Sr2UCu2S5 (C2/m), (010) surface, 5.9 Å film by HSE (remark: doubtful) → IP 4.58 eV
trigonal MnPd2O6 (P-31m) by rev-vdW-DF2 → volume 11.2 A^3/atom
NbMoW12Al2 (C2/m) by r²SCAN → DOS within ~0.4 eV of EF 0.550 states/eV per atom, mixing enthalpy with respect to R-3m MoW6Al and R-3m NbW6Al -0.453 meV per atom
CdS (R3m), (11-20) surface, 10.3 Å film by r2SCAN+D3(BJ)-ATM → specific surface energy 0.55 J/m2
hexagonal Pd3Au3Ag (P6_3/m) by GGA-PBEsol → bulk modulus B0 176 GPa
BaLaAu4, (11-20) surface slab, ca. 7 Å thick, in the ordered crystal's own setting, outermost Au sites occupied by Ag by r²SCAN → workfunction 3.32 eV
rhombohedral La4Ti3O12 (R-3), phosphorus-for-oxygen substitution (4-fold site), 1 of 24 replaced by GGA-PBEsol (remark: doubtful) → computed widest band gap in the vicinity of the Fermi level 0.418 eV [measured: La4Ti3O12 (R-3): optical gap = 3.9 eV (at an unstated temperature, from a diffuse-reflectance Tauc plot, on a powder)]
tetragonal ordered CaPt2Ga1.5Al0.5 (P-4m2), neutral missing platinum atom (site 2 of 3), 30-site supercell, all Δμ = 0 relative to the elemental phases by r²SCAN → formation energy E_f 2.07 eV
orthorhombic Cs2Ca2H2ClF3 (Fmmm) by HSE → Voigt–Reuss–Hill shear modulus 21.99 GPa, isotropic Young's modulus in the Voigt–Reuss–Hill (VRH) scheme 54.37 GPa, ν_VRH 0.236, aggregate compressional wave velocity VP 4.322 km s⁻¹, polycrystalline transverse sound velocity 2.540 km s⁻¹, Debye temperature (elastic) 301.7 K
YScAgCu (P4mm), (110) surface, 4.8 Å film by r2SCAN+SOC → DOS within ~0.2 eV of EF 1.008 states/eV per atom
L12 Ni3Ge (Pm-3m), (111) surface, 6.1 Å film by r²SCAN → workfunction 4.87 eV
Pt4AuCu (P4/mmm), neutral Au vacancy, 24-atom cell, from the pure elements by MS-B86bl (remark: doubtful: it includes the strain energy of another functional's geometry) → formation energy E_f 1.02 eV
cubic TaGe (P2_13) by HSE → DOS within ~0.4 eV of EF 0.262 states/eV per atom
IrIn (C2/m) by HSE → DOS within ~0.2 eV of EF 0.390 states/eV per atom
Fe2GeSi (P4/mmm), (110) surface, 9.9 Å film by GGA-PBEsol → workfunction 4.85 eV
orthorhombic ordered InSe0.5S0.5 (Pmn2_1) by HSE → ΔHf -0.60 eV/atom